crystal	space group	system	experimental value	theory	remark	electron affinity [eV]
Pb2SeTe	R-3m	(11-20) surface, 4.5 Å film	-	PBE	-	3.49
Si-I(0 0 1)	-	13.7 Å thick hydrogen-passivated film	-	PBE	-	3.90
ordered InSe0.5S0.5	No. 160	isolated sheet, layer number N = 1	-	PBE+D3(BJ)	doubtful	4.56
InAlPAs(0 1 0)	No. 9	slab thickness = 12.2 Å	-	HSE06@PBE	-	3.84
Al2GaPAs2(1 0 0)	No. 44	slab thickness = 9.9 Å	-	HSE06@PBE	-	4.27
YScAlN3(11-20)	No. 156	slab thickness = 6.4 Å	-	r²SCAN	-	1.69
Ga2TeSe	P63mc	sheet, 4 layers	-	LDA	doubtful	5.35
half-Heusler YPtSb(1 1 0)	-	slab thickness = 4.6 Å	-	HSE06	-	3.06
AlBN2(11-20)	No. 156	slab thickness = 7.1 Å	-	HSE06@PBE	-	2.16
ScN	-	(001) film, about 9 Å thick, with Al for the outermost Sc	-	LDA	-	5.23
GaAlNAs	P3m1	(11-20) surface, 3.6 Å film	-	PBEsol	-	3.27
Sb3GaSeS3Te2	-	isolated sheet	-	HSE06	doubtful	4.30
GeAsSe	-	neutral Ge-site vacancy (site 1 of 2) in a sheet, 24 atoms/cell	-	HSE06@PBE	-	4.07
Ga5P2As3	R3m	(11-20) surface, 7.9 Å film	-	PBE+D3(BJ)	-	4.04
O1-NiO2	No. 164	isolated sheet, thickness of 3 layers	-	r2SCAN+rVV10	-	7.11
2H β-GaSe	-	isolated sheet, thickness of 3 layers	GaSe (phase not stated): electron affinity 3.35 eV	HSE06@PBE	-	3.58
CdSe(1 1 0)	No. 225	slab thickness = 8.0 Å	CdSe (wurtzite, P63mc): electron affinity 4.95 eV (300 K)	r²SCAN	-	4.81
In3GaTeSe3	No. 8	isolated sheet, layer number N = 1	-	HSE06@PBE	doubtful	4.19
YLuO3(11-20)	No. 194	slab thickness = 5.5 Å	-	AM05	-	1.28
Sc2SnO5	-	slab cut parallel to the (001) plane, film thickness ~10 Å, plane indexed on the ordered lattice	-	PBE	-	2.04
C	Fd-3m	(110) surface, 7.5 Å film, hydrogen-capped	-	PBEsol	-	1.01
monoclinic HfO2(0 1 0)	No. 14	slab thickness = 5.2 Å	HfO2 (phase not stated): electron affinity 2.5 eV	PBEsol	-	1.85
alpha-SnSe	Pnma	sheet, 3 layers	SnSe (orthorhombic (GeS-type, Pnma)): electron affinity 4.03 eV ((100) face, photoemission plus optical absorption)	HSE06@PBE	-	3.48
Li2ScBiS4(0 1 0)	No. 12	slab thickness = 3.8 Å	-	PBEsol	-	2.92